Computed values

crystal; symmetry; system; method; remark; result; experiment
Al2CuPt2MnTi2; P-4m2; -; DFT-PBEsol; -; "DOS near E_F (about ±0.2 eV) 0.505 states/eV per atom; G_Hill 69.35 GPa; VRH Young's modulus 185.9 GPa; stiffness matrix element C11 317.2 GPa; stiffness matrix element C12 93.80 GPa; stiffness matrix element C13 173.3 GPa"; -
PdPt2RuSi4; Pm; -; DFT (r2SCAN); -; formation energy per atom -0.68 eV/atom; -
H-phase Ti2SC; -; -; DFT (r2SCAN); -; formation energy per atom -1.46 eV/atom; -
SnMnSe4; P2/m; ↑↓↑↓ spin order; r2SCAN+rVV10; -; magnetic moment per atom 0.00 μ_B/atom; -
Sr2TeSeV4O16; C2/m; -; DFT (r2SCAN); doubtful; m_h* (harmonic average over directions) 2.510 m_e; -
IrCoMoGe; F-43m; -; DFT-PBEsol; without LO-TO splitting; highest optical phonon frequency at Γ 242 1/cm; -
Rh3Li2NaS6; R-3; -; optB88-vdW; doubtful: it includes the strain energy of another functional's geometry; formation energy per atom -0.94 eV/atom; -
Sr4In6O12S; I-43m; -; SevenNet-l3i5 (machine-learned potential); -; lowest optical-branch frequency at the BZ center (negative for an imaginary mode) 48.07 1/cm; -
AuGaSe2; P-4m2; -; PBEsol+D3(BJ); -; volume per atom 23.5 A^3/atom; -
AgYIn2I6; R3; -; hybrid DFT (HSE06); doubtful: the cell's symmetry or starting geometry may have kept it from a lower structure; m_e* 0.71 m_e; -
Hf2WSi2Ge; Cmmm; -; PET-MAD-S 1.6 (machine-learned potential); -; volume per atom 16.4 A^3/atom; -
sulvanite-type copper niobium sulfide; -; -; DFT-PBEsol; -; "density 4.258 g cm⁻³; avg. NN distance r_NN 2.318 angstrom; unit cell dimension a 5.435 angstrom; average Nb-site bond length (4 nearest neighbors) 2.306 angstrom"; a = 5.5 Å (X-ray diffraction)
Pb5MgSe6; R32; -; DFT (r2SCAN); -; m_e* 0.66 m_e; -
NbMoCr2C2; Pm; -; DFT-PBEsol; -; Θ_D (elastic) 635.7 K; -
C2H9N4O4P; Cc; at 2 gigapascals; HSE06+D3; doubtful; m_e* 3.45 m_e; -
Al6Cu3Co; P3m1; -; SevenNet-0 (machine-learned potential); -; formation energy per atom -0.31 eV/atom; -
CsTcF6; R-3m; -1.5% biaxial strain in the (0001) plane; DFT-PBEsol; -; "strain energy E_s 0.945 meV atom⁻¹; avg. in-plane stress (+ = tension) -0.367 GPa"; -
LaCr2Si2; I4/mmm; -; hybrid DFT (HSE06); not the ground state; "DOS near E_F (about ±0.2 eV) 0.276 states/eV per atom; largest on-site spin moment 3.166 μB"; -
GaMg; C2/m; -0.8% [001] uniaxial strain; DFT (LDA); -; "DOS near E_F (about ±0.2 eV) 0.370 states/eV per atom; average Fermi velocity 10.70 10⁵ m/s"; -
tetragonal YNbO4; I41/a; -; DFT (r2SCAN); -; calculated smallest valence-to-conduction band gap at the same k-point 4.499 eV; YNbO4 (monoclinic fergusonite, C2/c): band gap 4.55 eV (powder, UV-vis diffuse reflectance)
Ni5Cu7; Cmmm; -; EAM (force field); -; "G_Hill 69.80 GPa; VRH Young's modulus 178.1 GPa; ν (Hill average) 0.276; aggregate compressional wave velocity V_P 5.022 km s⁻¹; transverse wave speed c_T in a polycrystalline solid 2.795 km s⁻¹; Θ_D (elastic) 411.3 K"; -
Sn2Ir5; P4/mmm; -; hybrid DFT (HSE06); -; "DOS near E_F (about ±0.2 eV) 0.654 states/eV per atom; G_Hill 80.40 GPa; VRH Young's modulus 213.7 GPa; stiffness matrix element C11 306.8 GPa; stiffness matrix element C12 159.3 GPa; stiffness matrix element C13 181.4 GPa"; -
Si3Ge5; R3m; -1.5% biaxial strain in the (0001) plane; B3PW91; -; calculated smallest valence-to-conduction band gap at the same k-point 1.894 eV; -
VB3; R-3m; -0.8% uniaxial strain along [1-100]; DFT (r2SCAN); -; volume per atom 7.7 A^3/atom; -